Simulation summary

formula & space group & case & method & remark & result & lab value \\
\hline
defect stannite zinc selenogallate & - & - & DFT-r2SCAN & - & volume 24 Å³ per atom & - \\
Al$_5$N$_4$P & Imm2 & - & TPSS & - & density of states within about 0.2 eV of the Fermi level 0.055 states/eV per atom & - \\
RhRu & Pm$\bar{3}$m & - & rVV10 & - & density of states within about 0.2 eV of the Fermi level 1.890 states/eV per atom; mean Fermi velocity 3.196 10⁵ m/s; spin polarisation near the Fermi level -26.49 %; largest spin moment on one atom 0.573 μB & - \\
rubidium tetrafluorozincate & I4/mmm & at the lattice parameters of Rb$_2$CdF$_4$ & DFT-r2SCAN & doubtful: two programs disagree under PBEsol; without LO-TO splitting & highest zone-center phonon 413 cm⁻¹ & - \\
B2 rhodium aluminide & - & uniaxial [110] strain of -2% & r2SCAN+D3(BJ) & - & volume 13 Å³ per atom & - \\
ZrCrN & P4/nmm & - & OFR2 & - & volume 12 Å³ per atom & - \\
Cs$_2$AuCl & R$\bar{3}$m & - & DFT-r2SCAN & - & formation energy -1.3 eV per atom & - \\
MgNiP & P4/nmm & - & DFT-r2SCAN & - & density of states within about 0.2 eV of the Fermi level 0.505 states/eV per atom; shear modulus (Hill average) 62.28 GPa; Young's modulus (Hill average) 158.8 GPa; elastic constant C11 197.5 GPa; elastic constant C12 60.27 GPa; elastic constant C13 83.72 GPa & - \\
Y$_2$Ni$_2$CSi$_2$ & C2/m & pressurized to 1.5 GPa & PET-OMat-S (machine-learned potential) & - & lowest optical phonon at the zone centre (negative if imaginary) 125.0 cm⁻¹ & - \\
K3Sb & P63/mmc & - & PET-OMat-S (machine-learned potential) & - & volume 44 Å³ per atom & volume 42.02 Å³/atom (diffraction) \\
Cs$_2$LiTlCl$_6$ & Fm$\bar{3}$m & +1.5% (001) biaxial strain & DFT-PBEsol & - & lowest optical phonon at the zone centre (negative if imaginary) 31.36 cm⁻¹; mean electronic relative permittivity 3.502; long-wavelength refractive index (mean over directions) 1.871 & - \\
B$_2$Al$_4$P$_3$As$_3$ & P3m1 & - & DFT (LDA) & - & calculated band gap 0.3 eV & - \\